* Ni2InSb (space group P21): PET-OMat-S (machine-learned potential) (remark: doubtful: it relaxed to a cell whose proportions differ from the given one's by over 8%; without LO-TO splitting) highest-frequency Γ mode without LO–TO splitting 215 1/cm
* NbSi7C8 (space group R3m, rhombohedral): SevenNet-l3i5 (machine-learned potential) (remark: without LO-TO splitting) highest-frequency Γ mode without LO–TO splitting 861 1/cm
* TaRuRhCo (space group Pmmm, orthorhombic), under uniaxial strain of +3% in the [010] direction: PET-OMat-S (machine-learned potential) (remark: without LO-TO splitting) highest-frequency Γ mode without LO–TO splitting 217 1/cm
* ordered Cd0.2Hg0.4Zn0.4S (space group Imm2, orthorhombic): PET-MAD-S 1.6 (machine-learned potential) (remark: without LO-TO splitting) highest-frequency Γ mode without LO–TO splitting 313 1/cm
* RuNiSi4 (space group P4/mmm, tetragonal): DFT-LDA (remark: without LO-TO splitting) highest-frequency Γ mode without LO–TO splitting 408 1/cm
* RuFeTe2Se2 (space group P2/m), +1.5% biaxial strain in the (100) plane, other dimensions held: DFT (PBE) (remark: doubtful; without LO-TO splitting) highest-frequency Γ mode without LO–TO splitting 272 1/cm
* B20 CoSi (space group P213, cubic), -4.5% equibiaxial strain in (001), other strain components zero: PET-OMat-S+D3(BJ) (machine-learned potential) (remark: without LO-TO splitting) highest-frequency Γ mode without LO–TO splitting 540 1/cm [experimental value: unstrained CoSi (P213): highest zone-centre phonon 420 cm⁻¹ (single crystal, infrared reflectivity)]
* GaAl3O6 (space group R3), -1.5% biaxial strain in the (0001) plane: DFT-LDA (remark: without LO-TO splitting) highest-frequency Γ mode without LO–TO splitting 758 1/cm
* Cs4InNbBr12 (space group R-3m, rhombohedral): PET-MAD-S 1.6 (machine-learned potential) (remark: without LO-TO splitting) highest-frequency Γ mode without LO–TO splitting 256 1/cm
* Fe2Co7Ni (space group P3m1): SevenNet-l3i5 (machine-learned potential) (remark: without LO-TO splitting) highest-frequency Γ mode without LO–TO splitting 413 1/cm
* Hf2CN (space group R-3m): DFT (PBE) (remark: without LO-TO splitting) highest-frequency Γ mode without LO–TO splitting 645 1/cm
* CrTaO4 (space group Cmmm, orthorhombic), (001) plane strained biaxially by -2%: DFT (PBE) (remark: without LO-TO splitting) highest-frequency Γ mode without LO–TO splitting 815 1/cm
* B2 NiMn (space group Pm-3m, cubic), (001) plane strained biaxially by -1%: PET-OMat-S (machine-learned potential) (remark: without LO-TO splitting) highest-frequency Γ mode without LO–TO splitting 246 1/cm
* ordered Zr0.5Ti0.5CoSb (space group P-4m2, tetragonal): DFT (PBEsol) (remark: without LO-TO splitting) highest-frequency Γ mode without LO–TO splitting 267 1/cm
* wurtzite GaN, at the lattice parameters of AlN: DFT (PBE) (remark: without LO-TO splitting) highest-frequency Γ mode without LO–TO splitting 747 1/cm [experimental value: unstrained GaN (P63mc): highest zone-centre phonon 692 cm⁻¹ (300 K, inelastic x-ray scattering)]
* HfTaNi6 (space group P-6m2): MACE-MPA-0 (machine-learned potential) (remark: without LO-TO splitting) highest-frequency Γ mode without LO–TO splitting 226 1/cm
* PbO, freestanding sheet: r2SCAN meta-GGA (remark: without LO-TO splitting) highest-frequency Γ mode without LO–TO splitting 536 1/cm
* MgGeN2 (space group R3m, rhombohedral), +1.6% equibiaxial strain in (0001), other strain components zero: DFT (PBEsol) (remark: without LO-TO splitting) highest-frequency Γ mode without LO–TO splitting 800 1/cm
* ordered Sn0.5Si0.5C (space group P-4m2, tetragonal): DFT (PBE) (remark: without LO-TO splitting) highest-frequency Γ mode without LO–TO splitting 690 1/cm
* ordered AlAs0.5Sb0.5 (space group P3m1, trigonal): PET-OMat-S+D3(BJ) (machine-learned potential) (remark: without LO-TO splitting) highest-frequency Γ mode without LO–TO splitting 359 1/cm
* InBNAs (space group P3m1, trigonal): DFT-LDA (remark: without LO-TO splitting) highest-frequency Γ mode without LO–TO splitting 927 1/cm
* TiIn (space group P4/mmm, tetragonal), at the lattice parameters of TiAl: DFT (PBE) (remark: without LO-TO splitting) highest-frequency Γ mode without LO–TO splitting 310 1/cm
* MgHgZnTe3 (space group P3m1, trigonal), -4.5% equibiaxial strain in (0001), other strain components zero: DFT (PBE) (remark: without LO-TO splitting) highest-frequency Γ mode without LO–TO splitting 289 1/cm
* rock-salt AgBr, (111) plane strained biaxially by -0.5%: r2SCAN meta-GGA (remark: without LO-TO splitting) highest-frequency Γ mode without LO–TO splitting 85 1/cm [experimental value: unstrained AgBr (Fm-3m): highest zone-centre phonon 79 cm⁻¹ (290 K, far-infrared reflection)]